## alpha-tantalum
r²SCAN results
bulk modulus: 203 GPa
measured: bulk modulus = 200 GPa (bcc)

## ScSbO4(10-1) surface (P2/c, No. 13)
r²SCAN results
surface formation energy: 1.44 J/m^2

## rhodium indium phosphide (Rh2InP) (Pmmn, No. 59), (001) surface plane
r²SCAN results
surface formation energy: 1.19 J/m^2

## Fe8MnTa6TiSb8 (F-43m, No. 216)
r²SCAN results
shear modulus G: 82 GPa
Young's modulus E: 211 GPa

## thallium indium iodide (TlIn2I3) (P-3m1, No. 164), (11-22) surface plane
r2SCAN+rVV10 results
surface formation energy: 0.25 J/m^2

## LaZn13 (Fm-3c)
r²SCAN results
enthalpy of formation: -0.25 eV per atom
measured: formation enthalpy = -277.2 kJ/mol (powder, 298 K, solution calorimetry in liquid tin)

## Sn2LaPbKTe5 (R3m, No. 160)
HSE06+D3 results
calculated electronic band gap: 0.72 eV

## titanium tin oxide (Ti6Sn7O26) (P21/c, No. 14)
r²SCAN results
bulk modulus: 209 GPa

## NiBe4Zn intermetallic (F-43m, No. 216)
phonons alone in r2SCAN, at 300 K results
r2SCAN electron mean free path at 300 K: 18.7 nm

## Ti2W3Mo5Re4 (P4/mmm), (107) surface
GGA-PBEsol results
WF: 4.75 eV

## sodium magnesium antimonide (NaMgSb) (P4/nmm, No. 129), temperature: 300
Boltzmann equation in r2SCAN+rVV10 results
Tr(κL)/3 at 300 K from DFT (r2SCAN) and the Boltzmann transport equation: 2.77 W/(m·K)
lowest principal lattice thermal conductivity at 300 K from the phonon Boltzmann equation with r2SCAN force constants: 1.86 W/(m·K)
ratio of maximum to minimum directional lattice thermal conductivity at 300 K from the Boltzmann transport equation with the r2SCAN functional: 1.73
average relative linewidth ⟨Γ/ω⟩ at 300 K from the r2SCAN phonon Boltzmann equation: 3.13 %
proportion of κL due to wave-like phonon tunnelling at 300 K (Boltzmann equation, r2SCAN): 3.26 %

## lithium copper oxide (LiCuO2) (I41/amd, No. 141)
HSE results
mean atomic volume: 8.3 Å³/atom

## Fe2Al2As2O9 (Pbam), temperature: 300
GGA-PBEsol results
proportion of heat-carrying phonon scattering caused by 4-phonon interactions at 300 K (Peierls-Boltzmann equation, DFT-PBEsol): 8.0 %
mean free path at which the normalised cumulative κph reaches 0.5 at 300 K in PBEsol BTE calculations: 69.2 nm

## AlGa3Sb2As2 (P-4m2, No. 115), carriers: holes
HSE results
smallest eigenvalue of the HSE06 hole effective mass tensor: 0.18 m₀
largest principal hole effective mass (HSE06): 0.47 m₀
assured valence-band density of states effective mass at the HSE06 level: 0.21 m₀
valence band complexity factor Nv*K* from HSE06: 0.9
assured valence-band Fermi surface complexity factor Nv*K* from HSE06: 0.9
minimum same-k energy spacing between the topmost valence band and the next near the valence band maximum in HSE06: 0.15 eV

## Sn2TeSe (P21/c, No. 14)
r2SCAN+rVV10 results
lattice thermal conductivity along the a axis at 300 K from the Boltzmann transport equation with r2SCAN: 1.52 W/(m·K)
κL along b at 300 K (r2SCAN, phonon BTE): 0.98 W/(m·K)
κph ∥ c (300 K, BTE, r2SCAN): 0.67 W/(m·K)
phonon mean free path at 50% cumulative lattice thermal conductivity at 300 K (BTE, r2SCAN): 15.7 nm
isotope-pure κph at T = 300 K, averaged over directions (BTE, r2SCAN): 1.07 W/(m·K)
proportion of heat-carrying phonon scattering due to four-phonon interactions in an r2SCAN BTE calculation at 300 K: 15.9 %

## Hg2PoF5 (P41212, No. 92)
r²SCAN results
lowest plasma energy ħω_p over all polarisations: 0.03 eV
intermediate-to-maximum principal plasma frequency ratio: 1
total solar absorptance of a smooth, flat surface: 54 %
luminous transmittance in daylight (10 nm film): 98 %
quasi-static Q_LSPR (−ε1/ε2) at 633 nm: 0.00
spectral reflectance at 633 nm: 55 %

## Pb4AsP3 (P-1, No. 2)
r2SCAN+rVV10 results
bulk modulus: 27 GPa

## Ag4AsSe4Cl (P21)
r²SCAN results
magnetization M: 0.00 μ_B/atom

## rhodium iridium telluride (Rh2IrTe3) (P63/mmc, No. 194)
r2SCAN, intrinsic part, bands filled at 300 K results
r2SCAN SHC: 178 ħ/e S/cm
unconventional spin Hall conductivity (r²SCAN, spin polarisation along the spin flow): 475 ħ/e S/cm

## Al3Y3La3LiSe14(010) surface (P1, No. 1)
r2SCAN+rVV10 results
remark: perhaps lowered by a distortion
surface formation energy: 0.63 J/m^2

## tungsten sulfide (W2S7) (P3m1, No. 156)
r²SCAN results
calculated Kane energy at the minimum direct band gap: 0.00 eV

## SnBi intermetallic (Fm-3m, No. 225)
G0W0 from r2SCAN results
inelastic lifetime τ of 2 eV electrons in the G0W0 approximation: 8.5 fs
inelastic mean free path (IMFP) of 2 eV electrons from G₀W₀: 14.6 nm
inelastic mean free path (IMFP) of 5 eV electrons from G₀W₀: 3.6 nm
hot-hole lifetime at 2 eV (G0W0): 6.5 fs
hole λ_inel (2 eV, G₀W₀): 7.3 nm

## Na7C8S3 (Pmm2, No. 25)
r²SCAN results
magnetization M: 0.00 μ_B/atom

## NbFeBiNaO6 (R3, No. 146)
derived from displacements and Berry phases for the dielectric response (r2SCAN+U) results
mean polar phonon frequency: 165 1/cm

## CuPbTlSiO4 (P-1, No. 2)
r2SCAN+U results
mean atomic volume: 16.4 Å³/atom

## Fe2VAl intermetallic (P4/mmm, No. 123)
r²SCAN results
enthalpy of formation: -0.20 eV per atom

## indium aluminum fluoride (InAlF6) (R-3, No. 148)
HSE results
calculated smallest valence-to-conduction band separation at the same k-point: 7.79 eV
calculated SOC-corrected band gap: 7.75 eV

## CdHg2AgLiTe4 (P-42m, No. 111)
r2SCAN+rVV10 results
bulk modulus: 43 GPa

## LiAu3Ga4S8 (Pmc21)
r2SCANh results
calculated SOC-corrected band gap: 2.41 eV
theoretical density: 5.34 g/cc
decomposition energy (negative if stable): 35 meV atom⁻¹

## Be3GeAs2Te2 (P-4m2), temperature: 300
Boltzmann equation in r2SCAN results
orientationally averaged κ_lat at 300 K from r2SCAN: 43.2 W/(m·K)
lowest principal lattice thermal conductivity at 300 K from the phonon Boltzmann equation with r2SCAN force constants: 22.78 W/(m·K)
ratio of maximum to minimum directional lattice thermal conductivity at 300 K from the Boltzmann transport equation with the r2SCAN functional: 2.35
average relative linewidth ⟨Γ/ω⟩ at 300 K from the r2SCAN phonon Boltzmann equation: 0.23 %
proportion of κL due to wave-like phonon tunnelling at 300 K (Boltzmann equation, r2SCAN): 0.41 %

## L12-ordered Pt3Co
r2SCAN, at 300 K with vibrations results
V(300 K) from r2SCAN with phonon contributions: 14.63 Å³/atom
measured: volume = 14.06 Å³/atom (diffraction)

## Te8Se(101) surface (C2, No. 5)
r²SCAN results
ionisation energy: 4.96 eV